{"compound": "Sb3 Te2", "space_group": "R-3m, #166", "method": "SCAN", "computed bandgap energy [eV]": 0.0}
{"compound": "Al1 Zr2", "space_group": "Cmcm, #63", "experimental value": "Al1 Zr2 (phase not stated): band gap = 0 eV (metallic, no gap)", "method": "r2SCAN+SOC", "computed bandgap energy [eV]": 0.0}
{"compound": "Ca1 Mg1 Pb2 Sr2", "space_group": "Pmc2_1, #26", "system": "superlattice period 1 + 1", "method": "DFT-PBEsol", "computed bandgap energy [eV]": 0.0}
{"compound": "La2FeRuAl6", "space_group": "P4/mmm", "system": "2 + 2 superlattice", "method": "hybrid DFT (HSE06)", "computed bandgap energy [eV]": 0.0}
{"compound": "Nb1 Ta1", "space_group": "R-3m, #166", "method": "hybrid DFT (HSE06)", "computed bandgap energy [eV]": 0.0}
{"compound": "delafossite AgAlO2", "space_group": "R-3m, #166", "experimental value": "band gap = 3.2 eV (3-layer polytype, powder, diffuse reflectance)", "method": "B3PW91", "computed bandgap energy [eV]": 3.2}
{"compound": "Co1 Se1", "system": "2D form, bilayer, one layer rotated by 180°, Se directly above Co", "method": "hybrid DFT (HSE06)", "computed bandgap energy [eV]": 0.0}
{"compound": "Al2 Ir1", "space_group": "Fm-3m, #225", "method": "hybrid DFT (HSE06)", "computed bandgap energy [eV]": 0.0}